First-principles data

C9H9NO2 (P-1) (+2.4% biaxial strain in the (001) plane) was studied in rVV10, where its volume equals 9.0 Å3/atom. As measured, unstrained C9H9NO2 (P-1) has a volume of 9.20 Å³/atom (150 K, diffraction).

MgBe3Se4 (magnesium beryllium selenide) (No. 215) (+1.5% isotropic strain within the (001) plane) was studied in rSCAN, where its calculated band gap equals 3.06 eV.

Within DFT-HSE06, intermetallic MnFe8Pt3 (No. 47) (remark: not the ground state; doubtful: it relaxed to a cell whose proportions differ from the given one's by over 8%) is found to have a magnetic moment per atom of 2.54 Bohr magnetons per atom.

Hg2Al2SeTe3 (C2) was studied in DFT-PBEsol, where its heat of formation equals -0.20 eV atom⁻¹.

Ca2MnSbO6 (No. 12) was studied in DFT-PBEsol (remark: not the ground state), where its magnetic moment per atom equals 0.40 Bohr magnetons per atom.

Within PBE0, SrHfTeO6 (No. 149) is found to have a volume of 14.7 Å3/atom.

Cd2Mg5S7 (R3m) was studied in PET-OMat-S (machine-learned potential), where its Hill shear modulus equals 18.60 GPa, its E_Hill equals 50.06 GPa, its c11 equals 80.02 GPa, its c12 equals 45.17 GPa, its c13 equals 37.12 GPa and its c33 equals 86.68 GPa.

Within DFT-PBEsol, Hf2TiO5 (Cmc21) (at 2 GPa) (remark: doubtful: the cell's symmetry or starting geometry may have kept it from a lower structure) is found to have a magnetic moment per atom of 0.25 Bohr magnetons per atom.

Within r2SCAN+rVV10, PbAt2 (No. 186) is found to have a crystal density of 7.756 g/cm³, an average nearest-neighbor distance ⟨d_NN⟩ of 3.316 Å, a cell parameter a of 4.614 Å, a lattice constant c of 14.57 Å and a ⟨d_NN⟩ (Pb site, 6-fold coordination) of 3.316 Å.

Within TM, intermetallic PtAgCu2Al6 (No. 156) is found to have a DOS within ~0.2 eV of E_F of 0.286 states/eV per atom.

Sr3MnN3 (strontium manganese nitride) (No. 176) (+1% isotropic strain within the (0001) plane) was studied in DFT-r2SCAN, where its volume equals 19.4 Å3/atom.

Within r2SCAN0, Sn3Br2I4 (No. 164) is found to have a calculated band gap of 3.09 eV.